Calculated properties

Crystal	Symmetry	Case	Theory	Remark	Result	lab value
AlB5As6	P-62m	-	PBE+D3	-	formation energy from the elements 0.46 eV per atom	-
rock-salt TiN	-	-	revPBE	-	bulk modulus B0 265 GPa	bulk modulus = 277 GPa
HfSn3O8	P2/m	+2.4% (001) biaxial strain	GGA-PBEsol	-	volume per atom 12.5 Å³/atom	-
Ga4AlAs2Sb3	R3m	-	PET-OMat-S (machine-learned potential)	-	bulk modulus B0 49 GPa	-
TaNbCN	Pmm2	-	r²SCAN	-	N(E) within ~0.2 eV of EF 0.520 states/eV per atom; average vF 3.839 10⁵ m/s; G_VRH 191.2 GPa; VRH Young's modulus 476.5 GPa; Poisson's ratio (Voigt–Reuss–Hill average) 0.246; polycrystalline P-wave velocity 7.130 km s⁻¹	-
Hg3SSeTe	Imm2	-	GGA-PBE	doubtful	formation energy from the elements -0.04 eV per atom	-
Ta2O5	Cmmm	-0.5% biaxial strain in the (001) plane	GGA-PBEsol	-	hole effective mass (harmonic mean over directions) 2.147 m_e; strain energy Es 1.477 meV atom⁻¹; avg. in-plane stress (+ = tension) -3.075 GPa	-
ZrAl	P4/mmm	uniaxial strain ∥ [001]: +1.6%	revTPSS	-	volume per atom 19.0 Å³/atom	-
AlMn	Pm-3m	-	GGA-PBEsol	doubtful: the cell is unstable against strain in DFT	C11 149.1 GPa; C12 174.2 GPa; C44 109.2 GPa	-
ScPb2SbO6	P4/mmm	at 4 GPa	GGA-PBE	-	volume per atom 13.4 Å³/atom	-
β-NiAl	-	-	GGA-PBEsol	-	volume per atom 11.7 Å³/atom	volume = 11.96 Å³/atom (diffraction)
Ge2NbAsTe5	P3m1	-	optB88-vdW	-	formation energy from the elements -0.13 eV per atom	-
Mg2CdHgTe4	Cm	-	GGA-PBE	-	calculated energy band gap 0.89 eV	-
In3NSb2	P3m1	-	PET-OMat-S (machine-learned potential)	-	volume per atom 29.1 Å³/atom	-
α-CsPbI3	Pm-3m	-	HSE06@PBE	-	calculated energy band gap 1.73 eV	-
Pd3In3Sn2	R3m	-	PET-OMat-S (machine-learned potential)	-	C11 75.37 GPa; C12 76.22 GPa; C13 48.05 GPa; C33 45.79 GPa; C44 11.96 GPa	-
MgSc	Pm-3m	-	rev-vdW-DF2	-	volume per atom 22.8 Å³/atom	-
ordered MoSe0.5Te1.5	P3m1	uniaxial strain ∥ [11-20]: +2%	r²SCAN+rVV10	-	softest optical mode frequency at q = 0 (negative if unstable) 23.40 cm-1	-
Ta2CS	Amm2	-	GGA-PBEsol	-	lattice parameter a 6.128 Å; b-axis lattice constant 9.443 Å; c-axis lattice parameter 5.893 Å; D_calc 11.86 g/cc; average nearest-neighbor distance 2.176 Å; smallest first-neighbour distance of carbon 2.018 Å	-
Ti2TaAl3	Pmmm	+3% biaxial strain in the (100) plane	DFT-LDA	-	N(E) within ~0.2 eV of EF 0.727 states/eV per atom	-
InBP2	P-3m1	-	PBE+D3(BJ)	-	N(E) within ~0.2 eV of EF 0.233 states/eV per atom	-
CdSe	Fm-3m	+3.6% uniaxial strain along [111]	GGA-PBE	-	average vF 4.242 10⁵ m/s; strain energy Es 5.758 meV atom⁻¹; uniaxial tensile stress (negative in compression) 2.372 GPa	-
RuCo11	Pmm2	-	PW91	-	calculated energy band gap 0.00 eV	-
Sr6CN2Te	P4/mmm	at p = 2 GPa	GLLB-SC	-	calculated minimum direct energy gap 1.246 eV	-